Formula & Symmetry & System & Theory & Remark & Result & experiment \\
\hline
hexagonal GaZr$_{4}$C$_{2}$P & P$\bar{6}$m2 & hafnium-on-zirconium substitution ($\mathrm{Hf_{Zr}}$) (site 2 of 2), with 25% hafnium & HSE & - & D(E) averaged from about 0.4 eV below to about 0.4 eV above E$_{F}$ 0.289 states/eV per atom & - \\
orthorhombic BiSbTe$_{3}$ & Pmn2$_{1}$ & two-dimensional (2D) nanosheet, 1L & vdW-DF-cx & - & EA 4.27 eV & - \\
cubic SnAuLa & F$\bar{4}$3m & (110) slab, film thickness 12.2 Å & r²SCAN & - & surface formation energy 1.13 J/m^2 & - \\
trigonal Al$_{3}$MoW$_{2}$N$_{6}$ & P3m1 & neutral tungsten monovacancy ($\mathrm{V_{W}}$) (site 1 of 2), 48-atom simulation cell, with respect to the elemental phases & DFT-LDA & doubtful: it includes the strain energy of another functional's geometry & ΔE$_{f}$ 2.70 eV & - \\
K2PbSnAs2 & P3m1 & (11-20) surface, 8.4 Å film & HSE & - & IP 3.54 eV & - \\
tetragonal Al$_{3}$NiTi$_{12}$ & P4/mmm & - & OFR2 & - & D(E) averaged from about 0.4 eV below to about 0.4 eV above E$_{F}$ 1.241 states/eV per atom & - \\
Li4ZnN2 & R-3m & (11-20) surface, 7.2 Å film & HSE & - & IP 4.38 eV & - \\
half-Heusler NiMgSb & - & cadmium-on-magnesium substitution ($\mathrm{Cd_{Mg}}$), 1-in-8 replacement & GGA-PBEsol & - & substitutional energy 0.85 eV & - \\
tetragonal CuAg & P4/mmm & - & GGA-PBEsol & - & bulk modulus 136 GPa & - \\
trigonal IrRu & P$\bar{3}$m1 & - & r²SCAN & - & calculated band-gap energy 0.00 eV & - \\
trigonal SnLiRbCl$_{6}$ & P312 & (11$\bar{2}$0) slab, film thickness 13.0 Å & r²SCAN & - & surface formation energy 0.26 J/m^2 & - \\
hexagonal GaZnMg$_{14}$ & P$\bar{6}$m2 & neutral magnesium monovacancy ($\mathrm{V_{Mg}}$) (next to 1 Ga, 10 Mg and 1 Zn), 48-atom supercell & r²SCAN & doubtful & D(E) averaged from about 0.4 eV below to about 0.4 eV above E$_{F}$ 0.331 states/eV per atom & - \\
trigonal CeLi$_{3}$Sb$_{2}$ & P$\bar{3}$m1 & magnesium-on-lithium substitution ($\mathrm{Mg_{Li}}$) (7-fold site), 1-in-27 replacement & r²SCAN+SOC & doubtful: the moment doesn't fit the electron count, so bands are partly filled on this k-mesh & total magnetic moment per cell 9.178 μB; largest local magnetic moment (spin contribution) 1.017 μB; largest magnitude of the atomic orbital moment μ$_{L}$ 0.214 μB & - \\
Ni$_{5}$Pt$_{6}$Mo & - & (001) surface slab, t$_{film}$ ≈ 11 Å, surface ∥ parent {110}_tet, Fe replacing the outermost Ni & r²SCAN & doubtful & D(E) averaged from about 0.2 eV below to about 0.2 eV above E$_{F}$ 0.802 states/eV per atom; spin polarization near E$_{F}$ -46.22 %; largest local magnetic moment (spin contribution) 3.415 μB & - \\
triclinic Bi$_{2}$Ag$_{9}$Y & P$\bar{1}$ & neutral silver monovacancy ($\mathrm{V_{Ag}}$) (site 3 of 3), 36-atom supercell & r²SCAN+SOC & - & D(E) averaged from about 0.4 eV below to about 0.4 eV above E$_{F}$ 0.394 states/eV per atom & - \\
tetragonal PdZr$_{2}$Hf & P4/mmm & neutral palladium antisite on the zirconium site ($\mathrm{Pd_{Zr}}$), 32-atom simulation cell, with respect to the elemental phases & PET-OMat-S (machine-learned potential) & - & ΔE$_{f}$ -0.44 eV & - \\
tetragonal NiPtW & I4mm & (110) slab, film thickness 9.6 Å & GGA-PBEsol & - & surface formation energy 2.96 J/m^2 & - \\
tetragonal CuBa$_{2}$Si$_{2}$O$_{7}$ & P$\bar{4}$2$_{1}$m & - & HSE & - & G$_{VRH}$ 43.75 GPa; polycrystalline Young's modulus (Hill) 113.2 GPa; elastic constant C$_{11}$ 166.8 GPa; elastic constant C$_{12}$ 72.09 GPa; elastic constant C$_{13}$ 58.97 GPa; elastic constant C$_{33}$ 123.3 GPa & - \\
rhombohedral Al$_{2}$CuAg$_{2}$ & R3m & neutral copper monovacancy ($\mathrm{V_{Cu}}$), 35-atom simulation cell, with respect to the elemental phases & GGA-PBEsol & - & ΔE$_{f}$ 0.84 eV & - \\
tetragonal Ti$_{4}$HfN$_{5}$ & I4/mmm & - & r²SCAN & - & heat of formation -1.92 eV/atom & - \\
orthorhombic PtHfSc & Pnma & - & HSE & - & D(E) averaged from about 0.4 eV below to about 0.4 eV above E$_{F}$ 0.432 states/eV per atom & - \\
tetragonal SnIr$_{2}$U$_{2}$ & P4/mbm & (100) slab, film thickness 3.8 Å & PBEsol+SOC & - & D(E) averaged from about 0.2 eV below to about 0.2 eV above E$_{F}$ 2.152 states/eV per atom; largest local magnetic moment (spin contribution) 1.404 μB; largest magnitude of the atomic orbital moment μ$_{L}$ 1.307 μB & - \\
tetragonal GaAu$_{4}$La$_{2}$Si$_{3}$ & P$\bar{4}$m2 & germanium-on-silicon substitution ($\mathrm{Ge_{Si}}$) (4-fold site), 1-in-12 replacement & WC & doubtful: it includes the strain energy of another functional's geometry & substitutional energy 0.00 eV & - \\
tetragonal NiZr$_{4}$Ge & I422 & - & MS1 & - & D(E) averaged from about 0.2 eV below to about 0.2 eV above E$_{F}$ 1.141 states/eV per atom & - \\
trigonal Ga$_{2}$Cu$_{2}$LaMg & P$\bar{3}$m1 & - & r²SCAN & - & cell parameter a 4.271 Å; lattice parameter c 7.151 Å; volumetric mass density 6.316 g/cm3; mean nearest-neighbor separation 2.652 Å; minimum atomic pair distance r$_{min}$ 2.476 Å & - \\
1T-niobium disulphide & - & gold-on-niobium substitution ($\mathrm{Au_{Nb}}$), 1-in-9 replacement & DFT-LDA & - & D(E) averaged from about 0.4 eV below to about 0.4 eV above E$_{F}$ 0.499 states/eV per atom & - \\
cubic GaMn$_{2}$W & Fm$\bar{3}$m & (110) slab, film thickness 6.2 Å & PBEsol+DMFT & - & largest local d moment surviving at long times in the paramagnet 1.848 μB; maximum short-time (τ = 0) d-shell moment 2.615 μB; quasiparticle mass enhancement 3.231 & - \\
rhombohedral Mo$_{5}$Ta$_{2}$ & R$\bar{3}$m & (0001) slab, film thickness 19.3 Å & r²SCAN+SOC & - & D(E) averaged from about 0.2 eV below to about 0.2 eV above E$_{F}$ 0.568 states/eV per atom & - \\
pyrite-type palladium diselenide & - & - & GGA-PBEsol & - & V/N 19.4 Å³ per atom & PdSe2 (Pbca): volume 21.20 Å³/atom (diffraction) \\
orthorhombic SnPb$_{4}$Te$_{5}$ & Immm & (100) slab, film thickness 6.8 Å & HSE & - & EA 4.33 eV & - \\
tetragonal CdAs$_{2}$ (cadmium diarsenide) & P4$_{1}$2$_{1}$2 & (100) slab, film thickness 8.4 Å & r²SCAN & - & IP 4.48 eV & - \\
hexagonal La$_{2}$RbCsO$_{4}$ & P$\bar{6}$m2 & (11$\bar{2}$0) slab, film thickness 9.3 Å & DFT-LDA & - & EA 1.17 eV & - \\